When matlockite-type BaFBr [P4/nmm, #129] is calculated with PBEsol, the mean atomic volume is 24.4 Å^3/atom. Experimentally, BaFBr (P4/nmm) has a volume of 25.20 Å³/atom (diffraction).

We ran PBE on ScCu3In2O6 [C2/m, #12] and found that its mean atomic volume is 13.9 Å^3/atom.